Computed values

formula  symmetry  theory  remark  result  measured
orthorhombic SrSn2Se4  Fdd2, #43  AM05  it relaxed far from the starting structure  a 21.126 Å; unit cell dimension b 21.315 Å; lattice constant c 14.970 Å  a = 21.892, b = 21.893, c = 13.547 Å (293 K, diffraction, on the paper's own axes)
YAu2  I4/mmm  revTPSS  -  a 3.683 Å; lattice constant c 9.001 Å  a = 3.691, c = 8.959 Å (MoSi2 type)